First-principles data

CsRb2TlCl4 [P2/m] was studied in PET-OMat-S (machine-learned potential), where its shear modulus (Hill average) equals 7.01 GPa, its Young's modulus (Hill average) equals 18.07 GPa, its Poisson's ratio (Hill average) equals 0.289, its longitudinal speed of sound in a polycrystal equals 2.594 km/s, its transverse speed of sound in a polycrystal equals 1.414 km/s and its elastic Debye temperature equals 139.1 K. Within SevenNet-l3i5+D3(BJ) (machine-learned potential), tetragonal TlCu₂BSe₄ [I-4] is found to have a lowest optical phonon at the zone centre (negative if imaginary) of 44.00 cm⁻¹. monoclinic HgBa₂AsSb [P2₁/m] was studied in PET-OMAD-S (machine-learned potential), where its bulk modulus equals 29 GPa. Within DFT (r2SCAN), Sc3MoSn2N2 [P3m1] is found to have a density of states within about 0.2 eV of the Fermi level of 0.344 states/eV per atom. Within N12, monoclinic Si₂SeS₂ [Cc] is found to have a hole mass (harmonic mean over directions) of 1.256 m_e. trigonal Mo₃TiS₆Te₂ [P3m1] was studied in rVV10, where its bulk modulus equals 52 GPa. Within hybrid DFT (HSE06), orthorhombic B₂NP [Pmc2₁] (+1.2% biaxial strain in the (001) plane) is found to have a computed smallest direct gap of 1.928 eV. rhombohedral TlLi₂AsI₆ [R-3] was studied in DFT (r2SCAN) (remark: doubtful), where its mean electron effective mass equals 0.55 m_e. Within PBEsol+D4, hexagonal NaBrCl₂ [P6₃/mmc] is found to have a volume of 29 Å³/atom. Within rev-vdW-DF2, orthorhombic CrP (chromium(III) phosphide) [Cmcm] (remark: doubtful: it includes the strain energy of another functional's geometry) is found to have a formation energy of -0.3 eV/atom. When CrP (Pnma) is measured, the formation enthalpy is -124 kJ/mol (give or take 0.044, at 298 K, by chemical transport). Within vdW-DF3-opt2, tetragonal Ga₂InP₂As [I-4m2] (at 3 GPa) is found to have a volume of 22 Å³/atom. Within DFT (r2SCAN), Al2S2Se [Cc] (on the lattice of Ga2S2Se) (remark: doubtful: two programs disagree under PBEsol) is found to have a mean distance to the nearest neighbour of 2.252 Å. Within DFT (r2SCAN), rhombohedral Tl₆Si₅ [R-3c] is found to have a lowest optical phonon at the zone centre (negative if imaginary) of 22.90 cm⁻¹. Within optB88-vdW, fluorite-type Sn₂Pt (-1.2% biaxial strain in the (110) plane) is found to have a volume of 24 Å³/atom. In experiments on unstrained Sn2Pt (Fm-3m), the volume is 22.25 Å³/atom (diffraction). Within PET-OMat-S (machine-learned potential), TiIr2Ga [P4/mmm] is found to have an elastic constant C44 of 71.74 GPa, a Poisson's ratio (Hill average) of 0.333, a longitudinal speed of sound in a polycrystal of 4.756 km/s, a transverse speed of sound in a polycrystal of 2.380 km/s and an elastic Debye temperature of 324.4 K. Within DFT (PBEsol), tetragonal SnPbSe₂ [P4/mmm] (+0.8% biaxial strain in the (001) plane) (remark: without LO-TO splitting) is found to have a highest zone-center phonon frequency of 103 cm-1. Within optB88-vdW, monoclinic CdZnCa₂Si₂ [C2/m] (remark: doubtful: it includes the strain energy of another functional's geometry) is found to have a formation energy of -0.4 eV/atom. Within GAM, Ni2Ga2Al [P-3m1] is found to have a formation energy of -0.4 eV/atom. Within HSEsol, trigonal VInCaF₆ [P312] (-0.75% uniaxial strain along [0001]) is found to have a volume of 17 Å³/atom. orthorhombic Au₄PdCa [Amm2] was studied in DFT (PBEsol), where its volume equals 20 Å³/atom. tetragonal CuCd₂ [I4/mmm] was studied in r2SCAN+D3(BJ), where its volume equals 17 Å³/atom. monoclinic HfSn₂GeN₄ [Cm] was studied in r2SCAN+D3(BJ)-ATM (remark: without LO-TO splitting), where its highest zone-center phonon frequency equals 793 cm-1. Ba2AgSb [Fm-3m] (on the lattice of Ca2AgSb) was studied in HSEsol, where its computed smallest direct gap equals 0.509 eV. orthorhombic SnCdPAs [I2₁2₁2₁] was studied in DFT (PBEsol), where its bulk modulus equals 59 GPa.